At the r2SCAN+rVV10 level, HfS4Tl4 [P-1] shows an average volume per atom of 26.2 Å^3/atom. When it is measured, the volume is 26.25 Å³/atom (296 K, diffraction).
According to r2SCAN, antifluorite Ca2Si has an average volume per atom of 30.6 Å^3/atom.
According to r2SCAN+rVV10, GeO5Sr3 [Pa-3] has an average volume per atom of 15.2 Å^3/atom.
According to r2SCAN, BeWO4 [F-43m] has an average volume per atom of 19.9 Å^3/atom.
According to r2SCAN, Cr3Se5 [P2/m] has an average volume per atom of 20.6 Å^3/atom.
At the r2SCAN+rVV10 level, Se7Sn4Te [R3m] shows an average volume per atom of 27.6 Å^3/atom.
At the r2SCAN level, B8CsF32LiMg3 [P-1] shows an average volume per atom of 15.7 Å^3/atom.
According to r2SCAN+rVV10, CdZn3Te4 [P-43m] has an average volume per atom of 29.7 Å^3/atom.